Calculated properties

DFT-r2SCAN gives YBi15O24 (space group Pm) a depth of the self-trapped hole's level of 1.36 eV and a hole self-trapping energy of 0.53 eV. DFT-HSE06 gives Cu2ZnIn2S5 (space group C2221) a computed band gap of 1.5 eV. DFT-r2SCAN gives Ce$_3$FeC$_3$ (space group Cmcm, #63) a volume of 16 Å³/atom. RPBE gives the (112) face of ScPtCu$_2$ (space group I4/mmm, #139) an adsorption energy of O by RPBE of -1.11 eV, an adsorption energy of CO by RPBE of -0.80 eV and an adsorption energy of O less that of CO by RPBE of -0.308 eV. DFT-HSE06 gives Cu$_2$ZnSnSe$_2$S$_2$ (space group Fmm2, #42) a complexity factor of the holes in HSE06 of 1.6, a hole mass in HSE06, in the lightest direction of 0.25 mₑ, a hole mass in HSE06, in the heaviest direction of 3.17 mₑ, a least vertical distance from the holes' band to the next, near its edge, in HSE06 of 0.08 eV, an assured complexity factor of the holes in HSE06 of 1.6 and an assured density-of-states mass of the holes in HSE06 of 0.72 mₑ. DFT-HSE06 predicts that Mg$_2$CdO$_3$ (space group P$\bar{3}$m1, #164) has a computed band gap of 3.7 eV. DFT-PBEsol gives HfZr4N6 (space group C2/m) a density of 7.56 g/cm³, an energy above competing phases of 23 meV/atom and a states at Fermi level of 0.23 per eV per atom. DFT-HSE06 predicts that VS$_3$ (space group P2$_1$/m, #11) has a computed band gap of 1.5 eV. DFT-r2SCAN gives Ba2NiSi3 (space group P-62m) an elongation of the equilibrium shape of 1.43, a flatness of the equilibrium shape of 1, a share of the equilibrium shape on its main form of face of 50 %, a mean surface energy of the equilibrium shape of 0.76 J/m², a formation energy of a 5 nm particle of -0.406 eV per atom and a sphericity of the equilibrium shape of 0.93. HSEsol gives K16LuBi7Cl40 (space group Cm) a formation energy of -1.7 eV/atom. DFT-r2SCAN predicts that Ca$_2$Pd$_4$As$_3$ (space group I$\bar{4}$m2, #119) has a shear modulus of 25 GPa and a Young's modulus of 69 GPa. DFT-r2SCAN gives AgSbN$_2$ (space group I$\bar{4}$2d, #122) a magnetic moment of 0.0 μB/atom. RPA, on RPBE's structures gives the (100) face of BiPtSe (space group P2$_1$3, #198) an adsorption energy of OH in the RPA of 0.84 eV, an adsorption energy of O in the RPA of 1.91 eV and an adsorption energy of O less that of OH in the RPA of 1.07 eV. DFT-r2SCAN predicts that ordered InTe$_{0.5}$Se$_{0.5}$ (space group P$\bar{6}$m2, #187) has a bulk modulus of 17 GPa. G0W0 from r²SCAN (with r²SCAN's spin-orbit coupling added) gives ordered Cd$_{0.2}$Zn$_{0.8}$Te (space group P3m1, #156) a computed least direct gap by G0W0 with spin-orbit coupling of 1.85 eV and a computed excess of the least direct gap over the band gap by G0W0 with spin-orbit coupling of 0.00 eV. DFT-r2SCAN gives Cu (copper) a formation energy of 0.0 eV/atom. r²SCAN+rVV10 predicts that Si2Te (space group Pmmn) has a shear modulus of 30 GPa and a Young's modulus of 72 GPa. DFT-r2SCAN gives BaAuSn$_3$ (space group I4mm, #107) a formation energy of -0.6 eV/atom. DFT-r2SCAN gives VFe$_{14}$Al (space group Pm$\bar{3}$m, #221) a largest atomic moment of 2.71 μB, a magnetisation of 2.02 T and a size of the spin polarisation at Fermi level of 38 %. DFT-r2SCAN gives a helium interstitial in TiAs (titanium arsenide) (space group P6$_3$/mmc, #194) (remark: in a cell of 24 atoms) a binding energy of one added He atom of -2.62 eV and a volume that one added He atom takes up of 7.4 Å³. DFT-r2SCAN gives the (102) face of Zr$_4$CuAl (space group P4/mmm, #123) a surface energy of 1.9 J/m2. DFT-r2SCAN predicts that the (110) face of Mn$_3$FeGa$_4$ (space group P4/mmm, #123) has a work function of 4.5 eV. DFT-r2SCAN gives Sc4S5 (space group I4/m) a formation energy of -2.2 eV/atom. DFT-r2SCAN gives Hf$_5$Sn$_2$C$_3$ (space group R$\bar{3}$m, #166) a bulk modulus of 162 GPa. DFT-r2SCAN gives MgIr4B4 (space group P42/n) a formation energy of -0.3 eV/atom. DFT-PBEsol gives η-Ti$_3$Zn$_3$O a magnetic moment of 0.0 μB/atom. DFT-HSE06 predicts that Hg$_{24}$Zn$_7$NbSe$_{32}$ (space group I$\bar{4}$2m, #121) has a computed band gap of 0.0 eV. DFT-r2SCAN gives CaIrSn (space group Pnma, #62) a density of 8.94 g/cm³, an energy above competing phases of 1 meV/atom, a cohesive energy of 4.80 eV/atom and a states at Fermi level of 0.52 per eV per atom. DFT-r2SCAN gives the (111) surface of La8Bi3Sb3 (space group C2) an adsorption energy of H by r2SCAN of -0.93 eV, an adsorption energy of S by r2SCAN of -4.03 eV and an adsorption energy of H less that of S by r2SCAN of 3.10 eV. r²SCAN+rVV10 predicts that Y$_3$AsTe$_2$ (space group C2/m, #12) has a formation energy of -1.7 eV/atom. r²SCAN+rVV10 predicts that a neutral missing thallium atom in TlEr$_3$Te$_2$ (space group Immm, #71) (Tl-rich) has a formation energy of 2.3 eV. r²SCAN+U predicts that Ni$_2$NbBO$_6$ (space group Pnma, #62) has a volume of 10 Å³/atom. When it is measured, the volume is 9.73 Å³/atom (diffraction).